Calculated properties

Formula; Space group; Theory; Result; measured
C12H13CdNO6S2; P21; r2SCAN+rVV10 shifted to the HSE06 gap; "direct absorption onset at α = 1 μm⁻¹ 5.01 eV; calculated absorption onset relative to the band gap 0.05 eV; direct absorption onset at α = 10 μm⁻¹ 5.23 eV; direct optical absorption coefficient α at λ = 589 nm 0.00 per μm; theoretical maximum power conversion efficiency of a 0.5 μm thick solar cell from direct absorption 0.0 %"; -
C18H22CoN4O16; P-1; r2SCAN+rVV10; "hull distance 428 meV per atom; cohesive energy 4.63 eV per atom; crystallographic density Dx 1.70 g/cm3"; -
I6 K3 Li1 Rb2; C2/m; r2SCAN+rVV10; "EFG Vzz (Rb) 1.06 ×10²¹ V/m²; ηQ(Rb) 0.24; Rb quadrupolar coupling magnitude 3.43 MHz; highest-frequency Rb NQR line 1.73 MHz; EFG Vzz (Li) -0.025 ×10²¹ V/m²; ηQ(Li) 0.27"; -
In1 Ni4 Sb12; Im-3; r2SCAN; compression modulus 79 GPa; -
AgMn6(P3O10)(P2O7)2; P21/m; r2SCAN+U; volume 11.8 Å3/atom; volume 12.21 Å³/atom (diffraction)
Au3 Ba2 Cu1 Sb4; P-4m2; r2SCAN+rVV10; "R at λ = 450 nm 49 %; R at λ = 550 nm 46 %; R at λ = 633 nm 45 %; R at λ = 650 nm 44 %"; -
Al10 B12 Ba8 O41; P-1; r2SCAN shifted to the HSE06 gap; "direct absorption onset at α = 1 μm⁻¹ 7.16 eV; calculated absorption onset relative to the band gap 0.91 eV; direct absorption onset at α = 10 μm⁻¹ 7.90 eV; direct optical absorption coefficient α at λ = 589 nm 0.00 per μm; theoretical maximum power conversion efficiency of a 0.5 μm thick solar cell from direct absorption 0.0 %"; -
Fe1 La1 Rh1 Si2; I-4m2; r2SCAN; mean Fe spin moment together with the spin it induces in its surroundings 1.58 μB; -
Ba2Sn3S8; C2/m; r2SCAN+rVV10; "mean atoms-in-molecules (AIM) charge on Ba 1.52 e; mean atoms-in-molecules (AIM) charge on Sn 1.73 e; mean atoms-in-molecules (AIM) charge on S -1.03 e"; -
C20H15FN2O2; P-1; r2SCAN+rVV10; "EFG Vzz (F) 26.9 ×10²¹ V/m²; ηQ(F) 0.17"; -
BiB3O6; Pca21; r2SCAN + SOC; Eg (r2SCAN+SOC) 3.46 eV; BiB3O6 (C2): band gap 4.55 eV (single crystal)
Ca1 O20 P4 V4; P-1; HSE06; calculated Eg 2.37 eV; -
C17H14O6S; P-1; r2SCAN+rVV10; E_form -0.28 eV per atom; -
Ag3 Al2 Sc1; P6_3/mmc; r2SCAN; "Sc 3d partial density of states at the Fermi level per eV per Sc atom 0.96; Ag 4d partial density of states at the Fermi level per eV per Ag atom 0.059; Al 3p partial density of states at the Fermi level per eV per Al atom 0.32"; -
Ca3Ag7Ge4; C2/m; r2SCAN; E_form -0.29 eV per atom; -
Pd3 Pt1 Zn4; Pmmm; r2SCAN; "σ_abs/V for a small spherical nanoparticle in water at λ = 400–700 nm 26 μm²/μm³; σ_abs/V for a small spherical nanoparticle in water at λ = 700–1350 nm 4.5 μm²/μm³"; -
B2 Ba3 Ni7; R-3m; r2SCAN; "closest Ni–B contact distance 2.04 Å; shortest Ni–Ni distance 2.56 Å; closest Ba–Ni contact distance 3.01 Å"; -
Rb8Ga5H15; Fd-3; r2SCAN; "rubidium 4p occupation number per atom 6.0; centre of gravity of the occupied Rb 4p states with respect to the top of the valence band -11.01 eV; gallium 4s occupation number per atom 1.0; centre of gravity of the occupied Ga 4s states with respect to the top of the valence band -6.46 eV; gallium 4p occupation number per atom 2.3; centre of gravity of the occupied Ga 4p states with respect to the top of the valence band -1.97 eV"; -
Rh3CuZn2; Cmmm; r2SCAN; E_form -0.23 eV per atom; -
Ba1 Bi1 Se3; C2/m; r2SCAN shifted to the HSE06 gap + SOC; "calculated absorption onset relative to the band gap 0.06 eV; direct absorption onset at α = 10 μm⁻¹ 1.25 eV; theoretical maximum power conversion efficiency of a 0.5 μm thick solar cell from direct absorption 30.8 %"; -
CaInBi; Cmcm; r2SCAN+rVV10; centre of gravity of the occupied Bi 6p states with respect to the Fermi energy -2.50 eV; -
Sr2NiSbN; P4/mmm; r2SCAN; "11 component of the elastic stiffness tensor in Voigt notation 106 GPa; 12 component of the elastic stiffness tensor in Voigt notation 31.6 GPa; 13 component of the elastic stiffness tensor in Voigt notation 28.9 GPa; 33 component of the elastic stiffness tensor in Voigt notation 241 GPa; 44 component of the elastic stiffness tensor in Voigt notation 30.9 GPa; 66 component of the elastic stiffness tensor in Voigt notation 33.2 GPa"; -
CuAuIn; Imma; r2SCAN; ρλ along the worst axis 12.9 ×10⁻¹⁶ Ω m²; -
Hg2 I1 Na1 O2; P6_222; r2SCAN; "K/G 3.11; longitudinal sound velocity 2.71 km/s; vt 1.29 km/s; average sound velocity 1.45 km/s; characteristic Debye temperature Θ 154 K; minimum lattice thermal conductivity 0.38 W/(m K)"; -
NbWFe4; F-43m; r2SCAN; "11 component of the elastic stiffness tensor in Voigt notation 342 GPa; 12 component of the elastic stiffness tensor in Voigt notation 134 GPa; 44 component of the elastic stiffness tensor in Voigt notation 120 GPa"; -
Cs8I5Br3; R-3m; r2SCAN+rVV10; "calculated minimum direct band gap 4.42 eV; calculated band gap with SOC 4.13 eV"; -
BiIn3Te6; P21/m; r2SCAN+rVV10; "rate of change of the band gap with pressure -25.0 meV/GPa; calculated volumetric deformation potential of the energy gap 0.57 eV; inverse volume compressibility 22.7 GPa"; -
Na3LiPu2Te6; C2/m; r2SCAN+rVV10; "mean atoms-in-molecules (AIM) charge on Na 0.85 e; mean atoms-in-molecules (AIM) charge on Li 0.91 e; mean atoms-in-molecules (AIM) charge on Pu 1.64 e; mean atoms-in-molecules (AIM) charge on Te -1.12 e"; -
Au3 Br2 Cl1 Cs6; C2/m; r2SCAN+rVV10; E_form -1.16 eV per atom; -
C19H14N2; P-1; r2SCAN+rVV10 shifted to the HSE06 gap; "direct absorption onset at α = 1 μm⁻¹ 3.48 eV; calculated absorption onset relative to the band gap 0.07 eV; direct absorption onset at α = 10 μm⁻¹ 3.83 eV; direct optical absorption coefficient α at λ = 589 nm 0.00 per μm; theoretical maximum power conversion efficiency of a 0.5 μm thick solar cell from direct absorption 1.3 %"; -
Ge2 Mn13; P-1; r2SCAN; magnetization M 0.00 Bohr magnetons per atom; -
Cd1 Cl6 Rb4; R-3c; r2SCAN+rVV10 shifted to the HSE06 gap; "ordinary index no at 589 nm (E ⊥ c) 1.65; nc(589 nm) 1.66"; refractive index 1.58 (at 589 nm)